Task: estimate the r²SCAN result for Ba3SrZn2P2Sb2 in Pm, no. 6.
Answer: mean distance from the P site to its first shell of neighbours 2.269 Å

Q: What does r²SCAN give for rubidium niobate in R3m, no. 160?
A: The volume is 13.7 Å³ per atom.
Experimentally, RbNbO3 (P-1) has a volume of 17.27 Å³/atom (diffraction).

Task: estimate the SCAN result for ordered Nb0.5Ta0.5Al3 in C2/m, no. 12.
Answer: density of states within about 0.2 eV of the Fermi level 0.133 states/eV per atom

Q: What does RS-DDH give for CsLaSe2 in P-3m1, no. 164 (lattice fixed to that of CsYSe2)?
A: The calculated band gap is 2.97 eV.

Q: What does r²SCAN give for BaRuCuGe2 in I-4m2?
A: The phonon-limited resistivity at 300 K is 38.3 μΩ cm.

Q: What does PET-OMat-S (machine-learned potential) give for strontium carbide-I ((100) biaxial strain, ε = +1%)?
A: The energy relative to the unstrained cell is 1.648 meV/atom and the mean in-plane stress, positive in tension is 1.313 GPa.

Task: estimate the GGA-PBEsol result for Ag2HgGeS2Te2 in Fmm2 (remark: without LO-TO splitting).
Answer: highest zone-center phonon 318 cm⁻¹

Task: estimate the GGA-PBEsol result for Zr4AlAsN2 in P-6m2, no. 187 (lattice fixed to that of Ti4AlAsN2).
Answer: density of states within about 0.2 eV of the Fermi level 0.310 states/eV per atom

Q: What does GGA-PBEsol give for ordered YSb0.2P0.8 in Immm, no. 71?
A: The volume is 23.3 Å³ per atom.

Q: What does PET-MAD-S 1.6 (machine-learned potential) give for CaPd2Zn2 in I4/mmm, no. 139?
A: The bulk modulus is 80 GPa.

Task: estimate the r²SCAN+rVV10 result for ZrSHCl in R3m, no. 160 (under uniaxial strain of -1.2% in the [1-100] direction).
Answer: calculated band gap 2.39 eV

Task: estimate the PET-OMat-S (machine-learned potential) result for TiS in P63/mmc (+4.5% shear strain between [11-20] and [1-100]) (remark: without LO-TO splitting).
Answer: highest zone-center phonon 367 cm⁻¹

Q: What does WC give for hexagonal diamond silicon (under uniaxial strain of +0.5% in the [0001] direction)?
A: The calculated band gap is 0.35 eV.
In the lab, unstrained Si (4H, P63/mmc) shows an optical gap of 1.2 eV (single crystal).

Task: estimate the GGA-PBEsol result for Cs2ZrCl4Br2 in C2/m, no. 12 (remark: doubtful).
Answer: hole mass (harmonic mean over directions) 3.017 m_e

Q: What does GGA-PBEsol give for MnTe in Cmc21 (+2.4% uniaxial strain along [100])?
A: The volume is 29.1 Å³ per atom.
Experimentally, unstrained MnTe (P63/mmc) has a volume of 25.20 Å³/atom (diffraction).

Task: estimate the GGA-PBEsol result for K2HSBr in P21/m.
Answer: bulk modulus 15 GPa

Task: estimate the HSE06 result for ScAuAg2 in I4/mmm.
Answer: calculated band gap 0.00 eV

Task: estimate the r²SCAN+SOC result for Zr2ZnIn in I4/mmm.
Answer: density of states within about 0.2 eV of the Fermi level 0.714 states/eV per atom and mean Fermi velocity 4.159 10⁵ m/s

Q: What does GGA-PBEsol give for Be3CdSe2Te2 in R3m, no. 160?
A: The elastic Debye temperature is 292.3 K.

Q: What does PET-OMAD-S (machine-learned potential) give for TiMoPd in P4/nmm, no. 129 (remark: without LO-TO splitting)?
A: The highest zone-center phonon is 280 cm⁻¹.

Q: What does r²SCAN+D3(BJ) give for Po3TeSe8 in P2/m, no. 10?
A: The formation energy is -0.10 eV per atom.

Task: estimate the PBEsol+DMFT result for TiGe in Cmcm, no. 63.
Answer: largest lasting moment of a d shell in the paramagnet 0.097 μB, largest instantaneous moment of a d shell 1.644 μB and mass enhancement of the quasiparticles 1.170

Q: What does PBEsol+DMFT give for TaTi3CN in Imm2, no. 44?
A: The largest lasting moment of a d shell in the paramagnet is 0.084 μB, the largest instantaneous moment of a d shell is 1.569 μB and the mass enhancement of the quasiparticles is 1.149.

Task: estimate the optB86b-vdW result for ordered Ge0.125Si0.875 in Cm, no. 8.
Answer: calculated smallest direct gap 0.875 eV